{"compound": "BaAg2O2", "space_group": "I41/amd", "system": "on the lattice of SrAg2O2", "method": "r2SCAN meta-GGA", "average electron effective mass [m₀]": 0.42}
{"compound": "Mn6O", "space_group": "No. 162", "system": "+1% axial strain in the [0001] direction", "method": "DFT (PBEsol)", "average volume per atom [Å^3/atom]": 9.8}
{"compound": "Al5InN6", "space_group": "No. 157", "system": "+1.5% (0001) biaxial strain", "method": "PBEsol+D3(BJ)", "average volume per atom [Å^3/atom]": 11.2}
{"compound": "germanium selenide (GeSe)", "system": "atomically thin sheet, at the lattice parameters of GeS", "method": "DFT (PBE)", "EA [eV]": 3.66}
{"compound": "CsKF2", "space_group": "P4/mmm", "method": "DFT (PBEsol)", "average volume per atom [Å^3/atom]": 23.2}
{"compound": "TaTiCo6Al4", "space_group": "No. 25", "method": "PET-OMat-S (machine-learned potential)", "average volume per atom [Å^3/atom]": 12.5}
{"compound": "Co4Al3Si", "space_group": "R3", "system": "-0.8% biaxial strain in the (0001) plane", "method": "DFT (PBE)", "magnetization M [μ_B/atom]": 0.19}
{"compound": "Li2VNbO6", "space_group": "No. 148", "system": "at the lattice parameters of Li2TaNbO6", "method": "DFT (PBE)", "mean NN distance [Å]": 1.967, "mean bond length between the V site and its 6 nearest neighbours [Å]": 1.914}
{"compound": "Li2VBiO6", "space_group": "No. 146", "system": "+2% biaxial strain parallel to (0001), zero out-of-plane strain", "method": "DFT (PBEsol)", "mean NN distance [Å]": 1.941, "shortest center-to-vertex distance in the Bi coordination polyhedron [Å]": 2.075, "distance from Bi to its farthest first-shell neighbor [Å]": 2.229}
{"compound": "GaAlAsSb", "space_group": "No. 25", "method": "HSE06@PBE", "remark": "doubtful: the step to a band edge, which was taken from another method's bands, may not hold here", "theoretical smallest direct gap [eV]": 0.910}
{"compound": "WSnO4", "space_group": "No. 123", "system": "+1.2% (110) biaxial strain", "method": "DFT (PBE)", "remark": "doubtful", "total energy per atom referenced to zero strain [meV/atom]": 4.556}
{"compound": "La2BiO2", "space_group": "No. 139", "method": "SCAN", "remark": "doubtful", "DOS near E_F (about ±0.2 eV) [states/eV per atom]": 0.143}
{"compound": "ScLaBiFeO6", "space_group": "No. 146", "system": "+2.4% (0001) biaxial strain", "method": "HSE06 hybrid DFT", "magnetization M [μ_B/atom]": 0.50}
{"compound": "HfZr2N3", "space_group": "No. 10", "system": "-1.5% (001) biaxial strain", "method": "DFT (PBEsol)", "theoretical bandgap [eV]": 0.00}
{"compound": "TaS2", "system": "sheet, +0.8% biaxial strain in its plane", "method": "DFT (PBEsol)", "minimum optical phonon frequency ω_min at the Γ point (imaginary modes negative) [cm^-1]": 222.2}
{"compound": "germanium tetraiodide (GeI4)", "space_group": "No. 215", "system": "at the lattice parameters of SnI4", "method": "DFT-LDA", "remark": "without LO-TO splitting", "ω_max(Γ) [cm^-1]": 238}
{"compound": "ZrTiO4", "space_group": "P21", "method": "r2SCAN meta-GGA", "theoretical bandgap [eV]": 2.96, "lab value": "ZrTiO4 (alloy, Pbcn): band gap 3.65 eV (diffuse reflectance at room temperature)"}
{"compound": "1T-hafnium disulfide", "system": "+2% axial strain in the [11-20] direction", "method": "PET-OMat-S+D3(BJ) (machine-learned potential)", "minimum optical phonon frequency ω_min at the Γ point (imaginary modes negative) [cm^-1]": 140.0}
{"compound": "chromatite (calcium chromate)", "method": "revPBE", "theoretical smallest direct gap [eV]": 2.331}
{"compound": "ZrSiC2", "space_group": "No. 156", "method": "GLLB-SC", "theoretical bandgap [eV]": 1.58}
{"compound": "La3Al3N2O6", "space_group": "No. 8", "system": "-1.2% axial strain in the [001] direction", "method": "DFT (PBEsol)", "average electron effective mass [m₀]": 0.46}
{"compound": "Ba2SrTi3O9", "space_group": "P3m1", "system": "+0.75% biaxial strain in the (001) plane", "method": "MACE-MPA-0 (machine-learned potential)", "remark": "doubtful: the cells may differ in a second way, such as a distortion that only some of them made, so their differences needn't come from the stated change", "total energy per atom referenced to zero strain [meV/atom]": 0.950, "average in-plane normal stress (+ tensile, − compressive) [GPa]": 1.926}
{"compound": "TiSn2Se6", "system": "atomically thin sheet, uniaxial strain ε_xx = -3%, x ∥ shortest lattice vector", "method": "DFT (PBE)", "work function Φ [eV]": 5.65}
{"compound": "WTi2VS8", "space_group": "No. 35", "method": "r2SCAN meta-GGA", "average volume per atom [Å^3/atom]": 18.8}